DFT results

Formula, Symmetry, System, Theory, Result, experiment
SnCd3Ba2, "Fmmm, #69", -, r2SCAN, volume 33.2 Å³/atom, -
Sr3Ir, Pnma, start: r²SCAN, G0W0@r2SCAN, hot-electron lifetime at 2 eV (G0W0) 3.5 fs; hot-electron inelastic mean free path at 2 eV calculated with G0W0 0.7 nm; τh at 2 eV (G₀W₀) 4.9 fs; inelastic mean free path (IMFP) of 2 eV holes from G₀W₀ 0.2 nm; hot-electron inelastic mean free path at 5 eV calculated with G0W0 0.2 nm, -
GaNiTi(30-32) slab, "P-62m, #189", -, r2SCAN, vacuum work function 4.20 eV, -
Ga4Nb2C5, "R-3m, #166", -, r2SCAN, calculated electronic band gap 0.00 eV, -
Mn4Na3Te6, "C2/m, #12", -, r2SCAN, magnetization M 0.00 Bohr magnetons per atom, -
2H-barium nickelate, -, -, DD-RSH-CAM with spin-orbit coupling, calculated electronic band gap 4.28 eV, -
β-sodium azide, -, -, r2SCANh, static k value 4.6, static permittivity = 6.4
ZrHf2C2, "R-3m, #166", -, "r2SCAN, with independent particles", extinction coefficient k of the film at 248 nm 1.76; optical constant n of the film at a wavelength of 248 nm 2.37, -
ferrielectric copper indium thiophosphate, -, -, "derived from AMSET without the carriers' screening of phonons (r2SCAN's bands fitted to HSE06's, with spin-orbit coupling), and from the phonons' Boltzmann equation (r2SCAN+rVV10)", n-type zT_max at 900 K with κ_lat extrapolated from 300 K 0.321, -
ZrAsH, "P-6m2, #187", -, r2SCAN, bulk modulus K 138 GPa, -
ordered BeSnAs0.5P1.5, "C2, #5", -, phonons at Γ and the response to a field (r2SCAN+rVV10), εs (AMSET input) 12.1; effective polar optical phonon energy 37 meV, -
Hf3YN4, "Cmmm, #65", spin-orbit: if heavy, "the bands' velocities (r2SCAN, with PBEsol's spin-orbit correction)", "bare plasma frequency from the r2SCAN functional, after any correction for spin-orbit effects 7.19 eV", -
Fe6ZrGe6, "P6/mmm, #191", -, r2SCAN+DMFT at 600 K with a fixed double counting, "change in resistivity ρ on lowering the assumed scattering rate from Γ to Γ/10 13 %; paramagnetic PF (DMFT, 600 K) 0.1 μW/(cm K²); electronic thermal conductivity κe in the paramagnetic state at 600 K from DMFT 11.3 W/m-K", -
Sc5SbSe5, "C2/m, #12", -, "derived from Eliashberg theory (on r2SCAN's linear response, with PBEsol's spin-orbit correction)", Jd (clean limit) 0.00 MA/cm², -
AgS2, "Pa-3, #205", -, HSE06, ρ 4.77 g/cm3; signed distance to the hull of all other phases (positive above) 110 meV per atom, -
ZnZr6Te2, "P-62m, #189", -, r2SCAN, bulk modulus K 115 GPa, -
Sr2Zn7, R-3m, -, "phonons alone in r2SCAN, at 300 K", "electronic mean free path ℓ at T = 300 K from r²SCAN, with any spin–orbit coupling correction included 4.2 nm; r2SCAN electron-phonon resistivity at 300 K, SOC-corrected where applicable 42.30 μΩ cm", -
GaAlSeS2, Cc, -, r2SCAN, ΔEf -0.94 eV per atom, -
Li2SrAl2Sn2, R-3m, -, r2SCAN, ΔEf -0.44 eV per atom, -
spinel ZnGa2O4, Fd-3m, -, "r2SCANh, of the electrons alone, at long wavelengths", birefringence 0.000; refr. index 1.915, refractive index = 1.91 (spectroscopic ellipsometry)
ZrGeTe4, "Cmc21, #36", -, HSE06, calculated electronic band gap 0.79 eV, band gap = 0.5 eV (photoresponse onset)
ordered Mg0.5Cd0.5Te, "P-4m2, #115", -, r2SCAN+rVV10, "max. k_t² 0.4 %; maximum longitudinal piezoelectric coefficient d33 3.8 pC/N; largest e33 over all crystal orientations 0.14 C/m2; highest e31,f of a substrate-clamped film 0.14 C/m2; highest longitudinal piezoelectric g constant 48.6 mV m/N; highest thin-film figure of merit for energy harvesting (e31,f²/ε) 0.2 GPa", -
barium orthotitanate, "P21/c, #14", -, r2SCAN, ΔEf -3.30 eV per atom, formation enthalpy = -2243 kJ/mol
LiBa2Ag3Bi4, P4mm, -, "r2SCAN, with independent particles", extinction coefficient k of the film at 365 nm 2.65; optical constant n of the film at a wavelength of 365 nm 2.07, -
ZnBe3Se4, P-43m, -, r2SCAN, "lattice thermal conductivity κa at 300 K from r2SCAN BTE calculations 28.82 W/m-K; lattice thermal conductivity along the b axis at 300 K (BTE, r2SCAN) 28.82 W/m-K; r2SCAN BTE lattice thermal conductivity along c at 300 K 28.82 W/m-K; thermal-conductivity-weighted median phonon mean free path at 300 K from r2SCAN BTE calculations 167.4 nm; κL (avg., isotopically pure, 300 K, r2SCAN-BTE) 33.09 W/m-K; fractional four-phonon contribution to the inverse lifetime of heat-carrying phonons at 300 K from Boltzmann transport theory at the r2SCAN level 6.0 %", -
β-tellurium trioxide, -, temperature: 300, Boltzmann equation in r2SCAN+rVV10, average lattice thermal conductivity at 300 K (r2SCAN+rVV10) 63.76 W/m-K; 300 K lattice thermal conductivity (LTC) in the lowest-κ direction from r2SCAN Boltzmann transport calculations 53.43 W/m-K; highest-to-lowest directional ratio of lattice thermal conductivity κl at 300 K obtained by solving the BTE with r2SCAN force constants 1.58; r2SCAN BTE mode-averaged phonon linewidth normalized by frequency at 300 K 0.60 %; fraction of the phonon thermal conductivity carried by interband tunneling at 300 K (r2SCAN BTE) 1.00 %, -
Sn3InMg2, "Cmmm, #65", start: r²SCAN, G0W0@r2SCAN, hot-electron lifetime at 2 eV (G0W0) 10.4 fs; hot-electron inelastic mean free path at 2 eV calculated with G0W0 10.4 nm; τh at 2 eV (G₀W₀) 8.8 fs; inelastic mean free path (IMFP) of 2 eV holes from G₀W₀ 8.9 nm; hot-electron inelastic mean free path at 5 eV calculated with G0W0 2.3 nm, -
Pd2Hf, "I4/mmm, #139", -, r2SCAN, bulk modulus K 172 GPa, -
SbS2, "C2/m, #12", -, HSE06 with spin-orbit coupling, calculated electronic band gap 1.69 eV, -
zinc-blende gallium(III) arsenide, -, -, "G0W0@r2SCAN, with spin-orbit coupling where it matters, averaged at 300 K, over all directions", ⟨mh*⟩ (G₀W₀) 0.386 m0, hole mass = 0.45 m_e (300 K)
ZnBa2O3, "C2/c, #15", -, "r2SCAN with the gap of HSE06, with independent particles", extinction coefficient k of the film at 365 nm 0.00; optical constant n of the film at a wavelength of 365 nm 2.07, -
Sb4Te2S, "R-3m, #166", -, r2SCAN+rVV10, ΔEf -0.12 eV per atom, -